Calculated properties

Within PET-OMat-S (machine-learned potential), PdPt3Si4 (space group Pm) (-2.4% (001) biaxial strain, out-of-plane dimension fixed) is found to have an energy relative to the unstrained cell of 22.14 meV/atom and a mean in-plane stress, positive in tension of -10.17 GPa.
L12 FePd3 was studied in MEAM (force field), where its volume equals 14.2 Å³/atom.
Within r²SCAN, HfMo2Si8Ti (space group Pm) (ε_biax = -0.8% in the (100) plane) is found to have a longest distance from Ti to its first shell of neighbours of 2.857 Å and a strain normal to the (100) plane of 0.804 %.
FeB-type TiSi (space group Pnma) (+2.4% uniaxial strain along [001]) was studied in LDA (VWN), where its density of states within about 0.2 eV of the Fermi level equals 0.333 states/eV per atom.
AlRu (space group R-3m) was studied in SCAN, where its density of states within about 0.2 eV of the Fermi level equals 0.671 states/eV per atom and its mean Fermi velocity equals 4.607 10⁵ m/s.
Zr2BiAs3S12 (space group Pm) was studied in r²SCAN, where its mean distance from the Bi site to its 3 nearest neighbours equals 2.621 Å.
In experiments on unstrained O3PbZr (Amm2), the volume is 14.36 Å³/atom (diffraction). O3PbZr (space group Amm2) (ε_biax = -1.5% in the (100) plane) was studied in PBE, where its volume equals 14.7 Å³/atom.
Within r²SCAN+rVV10, AgMnPtSn (space group F-43m) (using the MnPtAgGe cell parameters) is found to have a density of states within about 0.2 eV of the Fermi level of 0.282 states/eV per atom, a mean Fermi velocity of 7.802 10⁵ m/s, a spin polarisation near the Fermi level of -3.50 % and a largest spin moment on one atom of 3.953 μB.
Cu2Mg3O5 (space group Immm) was studied in HSE06, where its largest spin moment on one atom equals 0.656 μB.
Within PBE, layered perovskite O4RuSr2 (-1% [100] uniaxial strain) is found to have a magnetic moment of 0.04 μB/atom.
IrPt2PdSi4 (space group Pm) (-1.5% uniaxial strain along [010]) was studied in PET-OMAD-S (machine-learned potential), where its volume equals 14.5 Å³/atom.
S8VW3 (space group Pmm2) ([001]–[100] shear strain: +1.2%) was studied in r²SCAN+rVV10, where its density of states within about 0.4 eV of the Fermi level equals 0.221 states/eV per atom.
Within r²SCAN, Si2Tc2Th (space group I4/mmm) (ε_biax = +1.6% in the (001) plane) is found to have a density of states within about 0.2 eV of the Fermi level of 0.700 states/eV per atom and a mean in-plane stress, positive in tension of 3.410 GPa.
W6PtAl (space group Pm-3) was studied in PW91, where its density of states within about 0.2 eV of the Fermi level equals 0.438 states/eV per atom.
When unstrained HfO2 (phase not stated) is measured, the electronic permittivity is 4 (refractive index squared) and the refractive index is 1.95 (infrared). Within PBE+D3(BJ), HfO2 (space group P-3m1) ([11-20]–[0001] shear strain: +3.6%) is found to have a lowest optical phonon at the zone centre (negative if imaginary) of 279.1 cm⁻¹, a mean electronic relative permittivity of 4.033 and a long-wavelength refractive index (mean over directions) of 2.008.
AgCu4Ni (space group R-3m) was studied in PBEsol, where its density equals 8.041 g/cm³, its mean distance to the nearest neighbour equals 2.354 Å, its lattice constant a equals 3.710 Å, its lattice constant c equals 21.87 Å and its mean distance from the Ni site to its 8 nearest neighbours equals 2.332 Å.